Calculated properties

Formula  Symmetry  Case  Theory  Remark  Result  measured
MgZnSi2O6  #146  Bi replacing Mg, 1 in 4  AM05  doubtful: it includes the strain energy of another functional's geometry  substitution energy E_sub 8.39 eV  -
MnSe  #194  -  MACE-MPA-0 (machine-learned potential)  not the ground state  cell volume per atom 20.1 Å3/atom  MnSe (P63mc): volume 24.70 Å³/atom (diffraction)
Ti3Co3Ge2Si  P3  Al substituting for Ge (next to 3 Co and 6 Ti), 1 in 6  DFT (PBEsol)  -  DOS within ~0.4 eV of E_F 0.720 states/eV per atom  -
RbLuOS (11-20) surface  #160  3.7 Å film  DFT (PBE)  -  mean NN distance 2.376 Å; film thickness (nucleus to nucleus) 2.902 Å; shortest interatomic distance d_min 2.056 Å  -
wurtzite InSb (10-10) surface  -  16.2 Å film  DFT-LDA  doubtful: it includes the strain energy of another functional's geometry  γ_surf 0.45 J m-2  -
hexagonal Na3P  P63/mmc  (0001) surface, 17.5 Å film  DFT (PBE)  -  ionization potential 2.65 eV  -
SrCd2P2  -  (0001) film, about 15 Å thick (on the ordered crystal's own axes)  DFT (PBE)  -  unit cell dimension a 4.384 Å; mean NN distance 2.728 Å; distance between the outermost atomic planes 12.34 Å  -
Sn2GeSiO8  #35  neutral vacant O site (site 1 of 4), 24-atom cell, from the pure elements  WC  doubtful: it includes the strain energy of another functional's geometry  formation energy 3.63 eV  -